With r2SCAN, we obtain for Mo₆HfK₈O₂₄ (space group P2₁/c) a bulk modulus B_0 of 29 GPa.

Calculations on AuCoMn₂ (space group P4/nmm) with r2SCAN yield a highest magnetic moment on any atom of 3.72 Bohr magnetons, a volume magnetization μ_0M of 0.00 T, a magnitude of the spin polarization at the Fermi level of 0.00 % and an energy by which FM order is favored over the best competing order of -94 meV per magnetic atom.

With r2SCAN, we obtain for SrCdB8O14 (space group Pmn21) an atomic volume of 8.2 Å³ per atom.

Calculations on Sn₂Hf₄C₃ (space group P-3m1) with r2SCAN yield a magnetization M of 0.00 Bohr magnetons per atom.

Calculations on CuYI₄ (space group C2/m) with DD-r²SCANH with spin-orbit coupling yield a calculated bandgap of 3.08 eV.

With r2SCAN, we obtain for Ti₈Ag₂N₉ (space group P-3m1) a bulk modulus B_0 of 223 GPa.

Calculations on Mn₇Ca₈Si₁₇O₄₈ (space group P1) with r²SCAN+U yield a formation energy from the elements of -3.00 eV per atom.

With the study of a defect in DD-RSH-CAM (in r²SCAN+rVV10's lattice), we obtain for a lithium-for-magnesium substitution in Mg₃Se₂S (space group P-3m1) a donor level below the CBM (DD-RSH-CAM) of 2.77 eV, a DD-RSH-CAM acceptor ionisation energy of the defect, measured from the valence band edge of 0.51 eV and a deepest defect level from the nearest band edge (DD-RSH-CAM) of 0.51 eV.

With r²SCAN+U, we obtain for WO₃ (tungstic oxide) (space group P2₁2₁2₁) a formation energy from the elements of -2.17 eV per atom. Experimentally, WO3 (P21/c) has a formation enthalpy of -200.84 kcal/mol (298 K).

With r2SCAN, we obtain for SmThGe2 (space group I41/amd) a formation energy from the elements of -0.92 eV per atom.

Calculations on a (0001)-oriented surface of SbSiTe₃ (space group R-3) with r²SCAN+D4 yield a surface energy γ of 0.12 J/m2.

With r2SCAN, we obtain for a (041)-oriented surface of Ni₂Zr₃Si₃ (space group Cmcm) (non-spin-polarized) an E_vac − E_F of 3.46 eV.

Calculations on Ta₃BiO₉ (space group P2₁/m) with r2SCAN yield a bulk modulus B_0 of 120 GPa.

Calculations on a neutral nitrogen monovacancy in Cr₃Mg₂N₅ (space group R-3m) (at the N-rich extreme) with r2SCAN yield a defect formation energy of 0.53 eV.

With r2SCAN, we obtain for the (101) surface of Tl4TiO4 (space group I-4) a surface energy γ of 0.21 J/m2.

With r²SCAN+U, we obtain for V₃MgO₈ (space group P2₁/c) a rigidity modulus of 46 GPa and an elastic modulus of 120 GPa.

Calculations on Ga₂Ir₅Ta (space group I4/mmm) with r2SCAN yield a magnetization M of 0.00 Bohr magnetons per atom.

With r2SCAN, we obtain for interstitial He in Ni2PdGa3 (space group Cmmm) (remark: in a cell of 18 atoms) an E_b of one added He atom of -0.89 eV and an effective volume of one added helium atom of 2.0 Å³.

With r2SCAN, we obtain for the (11-20) surface of La6Ga2Ge (space group P-62m) a surface energy γ of 0.85 J/m2.

With r2SCAN, we obtain for BiSc₃N (space group Cmcm) a calculated density of 6.07 g cm⁻³, a decomposition energy (negative if stable) of 43 meV per atom, a cohesive energy of the solid of 5.06 eV per atom and a density of states at the Fermi energy of 0.67 per eV per atom.

With r²SCAN+rVV10, we obtain for a (110)-oriented surface of HgPb₇Cs₈Br₂₄ (space group P-1) a surface energy γ of 0.23 J/m2.

Calculations on a neutral oxygen monovacancy in VTi₃O₆ (space group Pc) with r2SCAN yield a net moment change per monovacancy (ΔM_vac) of -0.06 Bohr magnetons.

Calculations on zinc-blende cadmium(II) sulfide with G0W0 from r²SCAN (with r²SCAN's spin-orbit coupling added) yield a calculated direct QP gap (G₀W₀+SOC) of 2.31 eV and a calculated G₀W₀+SOC gap difference E_g(direct) − E_g(fundamental) of 0.00 eV.

With r²SCAN+rVV10, we obtain for Pb4MgO5 (space group I-4) a calculated density of 8.51 g cm⁻³, a decomposition energy (negative if stable) of 253 meV per atom and a cohesive energy of the solid of 4.19 eV per atom.

Calculations on RuIr (space group R-3m) with r2SCAN yield a magnetization M of 0.00 Bohr magnetons per atom.

With r2SCAN, we obtain for the (310) surface of MgSc6Hf(AsO4)8 (space group I-42m) a surface energy γ of 0.94 J/m2.

Calculations on Ag₂S (silver(I) sulfide) (space group P2₁2₁2₁) with r2SCAN yield an atomic volume of 18.3 Å³ per atom. As measured, Ag2S (P21/c) has a volume of 18.93 Å³/atom (diffraction).

Calculations on Fe6Al2C (space group Fm-3m) with r2SCAN yield a calculated density of 6.42 g cm⁻³, a decomposition energy (negative if stable) of 141 meV per atom, a cohesive energy of the solid of 4.78 eV per atom and a density of states at the Fermi energy of 0.59 per eV per atom.

Calculations on TcZr₃Y₁₁NaO₂₄ (space group P1) with HSE06 yield a calculated bandgap of 2.20 eV.

Calculations on stishovite (silicon dioxide) (space group P4₂/mnm) with r²SCAN+rVV10 yield an atomic volume of 7.8 Å³ per atom. As measured, SiO2 (P42/mnm) has a volume of 7.79 Å³/atom (diffraction).

Calculations on Ir15Ga16 (space group Fm-3m) with r2SCAN yield a bulk modulus B_0 of 236 GPa.

Calculations on Ce6Pd16Al7 (space group I4mm) with r2SCAN yield a highest magnetic moment on any atom of 0.88 Bohr magnetons, a volume magnetization μ_0M of 0.07 T and a magnitude of the spin polarization at the Fermi level of 25 %.